First-principles data

HSE06@PBE predicts that an atomically thin sheet of WMoS3Te has a calculated energy gap of 1.9 eV.
HSE06 gives ZnCN2 (R-3m) (-2% uniaxial strain along [1-100]) a calculated energy gap of 3.3 eV. Experiment gives unstrained ZnCN2 (I-42d) a band gap of 4.32 eV (indirect gap).
PBEsol gives Ba6Sr5CaMg4 intermetallic (C2/m) (+1% biaxial strain in the (010) plane) a calculated energy gap of 0.0 eV.
PBE0 gives Hg6SSeTe4 (P3m1) (remark: doubtful: the run may have ended in a false, metastable or unconverged electronic or spin state) a calculated energy gap of 0.5 eV.
HSE06 gives lead aluminum niobium oxide (Pb2AlNbO6) (Fm-3m) a calculated energy gap of 3.7 eV.
HSE06 predicts that Cu2ZnSiSSe3 (Cm) (Cm order with 50% unlike pairs) has a calculated energy gap of 2.0 eV.
r2SCAN+D3(BJ) predicts that lutetium indium chloride (LuInCl6) (C2) has a calculated energy gap of 4.2 eV.
HSE06 predicts that rocksalt ZrN (Fm-3m) has a calculated energy gap of 0.0 eV. In the lab, ZrN (Fm-3m) shows a band gap of 0 eV (NaCl type, a metal, no gap).
HSE06 predicts that VNi (Pmma) has a calculated energy gap of 0.0 eV.
HSE06 gives In5AlP4Sb2 (P3m1) a calculated energy gap of 0.0 eV.
LDA gives lithium yttrium rhodium antimonide (LiYRhSb) (F-43m) a calculated energy gap of 0.8 eV.
HSE06+D3(BJ) gives C8H8BrNSe2 (P21) a calculated energy gap of 2.1 eV.